{"formula": "rhombohedral NaInS2", "sg": "R-3m", "xc": "G0W0@r2SCAN", "least direct gap by G0W0 from r2SCAN [eV]": 3.54, "excess of the least direct gap over the band gap by G0W0 from r2SCAN [eV]": 0.24}
{"formula": "orthorhombic Ba2TiO4 (barium orthotitanate)", "sg": "Fmm2", "case": "start: r²SCAN", "xc": "G0W0@r2SCAN", "least direct gap by G0W0 from r2SCAN [eV]": 4.26, "excess of the least direct gap over the band gap by G0W0 from r2SCAN [eV]": 0.16}
{"formula": "Hg3F2", "sg": "Cmce", "case": "start: r²SCAN", "xc": "G0W0@r2SCAN", "least direct gap by G0W0 from r2SCAN [eV]": 2.75, "excess of the least direct gap over the band gap by G0W0 from r2SCAN [eV]": 0.89}
{"formula": "cubic Pb2La2O7", "sg": "Fd-3m", "case": "start: r²SCAN", "xc": "G0W0@r2SCAN", "least direct gap by G0W0 from r2SCAN [eV]": 2.31, "excess of the least direct gap over the band gap by G0W0 from r2SCAN [eV]": 0.00}
{"formula": "CsZnAs", "sg": "P63/mmc", "case": "start: r²SCAN", "xc": "G0W0@r2SCAN", "least direct gap by G0W0 from r2SCAN [eV]": 1.41, "excess of the least direct gap over the band gap by G0W0 from r2SCAN [eV]": 0.03}
{"formula": "cubic LiBC4N4 (lithium tetracyanoborate)", "sg": "P-43m", "xc": "G0W0@r2SCAN", "least direct gap by G0W0 from r2SCAN [eV]": 10.92, "excess of the least direct gap over the band gap by G0W0 from r2SCAN [eV]": 0.13}
{"formula": "RaHfO3", "sg": "Pm-3m", "case": "start: r²SCAN", "xc": "G0W0@r2SCAN", "least direct gap by G0W0 from r2SCAN [eV]": 5.79, "excess of the least direct gap over the band gap by G0W0 from r2SCAN [eV]": 0.10}
{"formula": "monoclinic TlRhSn2S6", "sg": "C2/m", "case": "start: r²SCAN", "xc": "G0W0@r2SCAN", "least direct gap by G0W0 from r2SCAN [eV]": 2.19, "excess of the least direct gap over the band gap by G0W0 from r2SCAN [eV]": 0.28}
{"formula": "3R-AgScO2", "xc": "G0W0@r2SCAN", "least direct gap by G0W0 from r2SCAN [eV]": 4.34, "excess of the least direct gap over the band gap by G0W0 from r2SCAN [eV]": 0.64}
{"formula": "scheelite-type hafnium germanate", "xc": "G0W0@r2SCAN", "least direct gap by G0W0 from r2SCAN [eV]": 6.97, "excess of the least direct gap over the band gap by G0W0 from r2SCAN [eV]": 0.11}
{"formula": "orthorhombic Cs2Zn2BeSe4", "sg": "C222", "xc": "G0W0@r2SCAN", "least direct gap by G0W0 from r2SCAN [eV]": 3.94, "excess of the least direct gap over the band gap by G0W0 from r2SCAN [eV]": 0.20}
{"formula": "LaYV2O8", "sg": "I-4m2", "case": "start: r²SCAN", "xc": "G0W0@r2SCAN", "least direct gap by G0W0 from r2SCAN [eV]": 5.19, "excess of the least direct gap over the band gap by G0W0 from r2SCAN [eV]": 0.05}
{"formula": "orthorhombic RbKSe", "sg": "Pnma", "case": "start: r²SCAN", "xc": "G0W0@r2SCAN", "least direct gap by G0W0 from r2SCAN [eV]": 4.02, "excess of the least direct gap over the band gap by G0W0 from r2SCAN [eV]": 0.00}
{"formula": "YAP (yttrium orthoaluminate)", "case": "start: r²SCAN", "xc": "G0W0@r2SCAN", "least direct gap by G0W0 from r2SCAN [eV]": 8.28, "excess of the least direct gap over the band gap by G0W0 from r2SCAN [eV]": 0.02}
{"formula": "LuCu2ScS4", "sg": "Pmc21", "case": "start: r²SCAN", "xc": "G0W0@r2SCAN", "least direct gap by G0W0 from r2SCAN [eV]": 1.80, "excess of the least direct gap over the band gap by G0W0 from r2SCAN [eV]": 0.04}
{"formula": "AgReO4", "sg": "I41/a", "xc": "G0W0@r2SCAN", "least direct gap by G0W0 from r2SCAN [eV]": 4.27, "excess of the least direct gap over the band gap by G0W0 from r2SCAN [eV]": 0.15}
{"formula": "alpha-CsCl", "sg": "Pm-3m", "case": "start: r²SCAN", "xc": "G0W0@r2SCAN", "least direct gap by G0W0 from r2SCAN [eV]": 8.40, "excess of the least direct gap over the band gap by G0W0 from r2SCAN [eV]": 0.00, "lab value": "band gap = 8.3 eV"}
{"formula": "cubic SnO (tin monoxide)", "sg": "P2_13", "case": "start: r²SCAN", "xc": "G0W0@r2SCAN", "least direct gap by G0W0 from r2SCAN [eV]": 3.23, "excess of the least direct gap over the band gap by G0W0 from r2SCAN [eV]": 0.05, "lab value": "SnO (P4/nmm): smallest direct gap = 2.5 eV"}
{"formula": "defect chalcopyrite HgAl2Te4", "case": "start: r²SCAN", "xc": "G0W0@r2SCAN", "least direct gap by G0W0 from r2SCAN [eV]": 2.30, "excess of the least direct gap over the band gap by G0W0 from r2SCAN [eV]": 0.00}
{"formula": "cubic In2HfCl6", "sg": "Fm-3m", "case": "start: r²SCAN", "xc": "G0W0@r2SCAN", "least direct gap by G0W0 from r2SCAN [eV]": 5.46, "excess of the least direct gap over the band gap by G0W0 from r2SCAN [eV]": 0.00}
{"formula": "rocksalt strontium telluride", "case": "start: r²SCAN", "xc": "G0W0@r2SCAN", "least direct gap by G0W0 from r2SCAN [eV]": 4.16, "excess of the least direct gap over the band gap by G0W0 from r2SCAN [eV]": 0.80, "lab value": "smallest direct gap = 3.6 eV (optical spectroscopy)"}
{"formula": "triclinic Li8Tc6O25", "sg": "P1", "xc": "G0W0@r2SCAN", "least direct gap by G0W0 from r2SCAN [eV]": 4.14, "excess of the least direct gap over the band gap by G0W0 from r2SCAN [eV]": 0.00}
{"formula": "monoclinic YAsOSe2", "sg": "C2/c", "xc": "G0W0@r2SCAN", "least direct gap by G0W0 from r2SCAN [eV]": 1.53, "excess of the least direct gap over the band gap by G0W0 from r2SCAN [eV]": 0.00}
{"formula": "tetragonal CsLiZnS2", "sg": "I-4m2", "xc": "G0W0@r2SCAN", "least direct gap by G0W0 from r2SCAN [eV]": 4.54, "excess of the least direct gap over the band gap by G0W0 from r2SCAN [eV]": 0.00}